Simulation summary

Formula  Symmetry  Case  experimental value  Method  Remark  Result
Y₂Zn₃Al  Cm  -  -  DFT (r2SCAN)  -  electron-phonon coupling constant λ 0.395; electrons' mean free path at 300 K 5.734 nm
RhP  Pnma  -  -  DFT-PBEsol  -  electron-phonon coupling constant λ 0.574; electrons' mean free path at 300 K 3.648 nm
IrO2  P42/mnm  -1% uniaxial strain along [110]  -  DFT (r2SCAN)  -  electron-phonon coupling constant λ 0.164; electrons' mean free path at 300 K 15.93 nm
BaSrTa₂O₆  P4/mmm  +3.6% shear strain between [001] and [110]  -  DFT (r2SCAN)  -  electron-phonon coupling constant λ 0.237; electrons' mean free path at 300 K 15.30 nm
Heusler LiRhGa₂  -  -  electron–phonon coupling constant = 0.52 (polycrystal, by McMillan's formula, inverted McMillan formula from Tc and the Debye temperature)  DFT-PBEsol  doubtful: two programs disagree under PBEsol  electron-phonon coupling constant λ 0.742
CaPdAg  Imma  on the lattice of CaPdCu  -  DFT (r2SCAN)  -  electron-phonon coupling constant λ 0.120; electrons' mean free path at 300 K 28.12 nm
NiAl7  C2/m  -  -  DFT (r2SCAN)  -  electron-phonon coupling constant λ 0.414; electrons' mean free path at 300 K 11.04 nm
ZrTi₂N  Cmmm  on the lattice of ZrTi2O  -  DFT (r2SCAN)  -  electron-phonon coupling constant λ 0.229; electrons' mean free path at 300 K 10.24 nm